{"formula": "B3N2P", "sg": "Imm2, #44", "case": "-1.5% biaxial strain in the (100) plane", "xc": "PBEsol", "average volume per atom [Å^3/atom]": 7.4}
{"formula": "MgZnAg2", "sg": "Fm-3m, #225", "xc": "PBEsol", "average volume per atom [Å^3/atom]": 16.2, "lab value": "volume 16.78 Å³/atom (diffraction)"}
{"formula": "rock-salt MgSe", "sg": "Fm-3m, #225", "xc": "PBEsol", "average volume per atom [Å^3/atom]": 20.2}
{"formula": "Ba3SrPt4Ni4", "sg": "Pmm2, #25", "xc": "MACE-MPA-0 (machine-learned potential)", "average volume per atom [Å^3/atom]": 20.1}
{"formula": "Nb3Co2Cu", "sg": "P-3m1, #164", "case": "+1% uniaxial strain along [11-20]", "xc": "r2SCAN+rVV10", "average volume per atom [Å^3/atom]": 14.1}
{"formula": "IrB", "sg": "Cmcm, #63", "xc": "r²SCAN", "average volume per atom [Å^3/atom]": 10.4}
{"formula": "LiS", "sg": "P-1", "xc": "HSE06", "average volume per atom [Å^3/atom]": 17.8}
{"formula": "CrSnO2", "sg": "P6_3/mmc, #194", "case": "+1.5% biaxial strain in the (11-20) plane", "xc": "r²SCAN", "average volume per atom [Å^3/atom]": 13.5}